magnesium pyrosulfate (MgS2O7) (P2_12_12_1) / HSE06 / theoretical band gap 7.69 eV
AgGa16Sn7O32 (silver gallium tin oxide) (Cm) / r²SCAN (remark: the magnetic order is undecided) / net moment 0.02 μB per atom
Bi2Cu5B4O14 (P-1) / r²SCAN / bulk modulus 65 GPa
W2CuAl5 (P4/mmm), (112) surface / r²SCAN / adsorption energy of F by r2SCAN -1.773 eV
Na2Y2(PO4)2(SO4) (Cc) / r²SCAN / volume 14.6 Å³ per atom
CuCd2InSe4 (copper cadmium indium selenide) (I-42m) / HSE06 / theoretical least direct gap 1.04 eV [experiment: CuCd2InSe4 (alloy, F-43m): band gap 1.05 eV]
Nb3Te (niobium telluride) (P4/nmm), (001) facet / rev-vdW-DF2 / work function 4.05 eV
barium superoxide (Ba(O2)2) (C2/c) / r²SCAN (remark: with most of the surface rearranged) / elongation of the equilibrium shape 1.16 / flatness of the equilibrium shape 1.07 / share of the equilibrium shape on its main form of face 34 % / mean surface energy of the equilibrium shape 0.263 J/m² / formation energy of a 5 nm particle -1.176 eV per atom / sphericity of the equilibrium shape 0.93
NiRh3Cd2 (R-3m), (21-31) surface, no spin / r²SCAN / work function 4.38 eV
Mn4FeGa (C2/m) / PBEsol / mean surface energy of the equilibrium shape 2.577 J/m² / flatness of the equilibrium shape 1.02 / elongation of the equilibrium shape 1.03 / sphericity of the equilibrium shape 0.94 / formation energy of a 5 nm particle 0.219 eV per atom
Cu9Al27As17NSe18 (Pmm2) / r2SCANh / energy of formation -0.73 eV per atom
Ti2Rh5Al intermetallic (Pbam), magnesium dissolved at low concentration / r²SCAN / heat of solution of Mg -0.52 eV / heat of solution of Mg at saturation 0.57 eV / change of volume by one atom of Mg 0.9 Å³
smithsonite (zinc carbonate) / r2SCAN+rVV10 / energy of formation -1.62 eV per atom [experiment: formation enthalpy -812.78 kJ/mol (smithsonite, 298 K)]
Ruddlesden-Popper Sr3Fe2O6 (I4/mmm) / HSE06 / theoretical least direct gap 3.56 eV
Zr5Sb3P (P63/mcm), (10-10) surface / r²SCAN / surface energy 1.21 J/m²
MgIrSi (magnesium iridium silicide) (Pnma), (112) facet / r²SCAN / surface energy 1.52 J/m²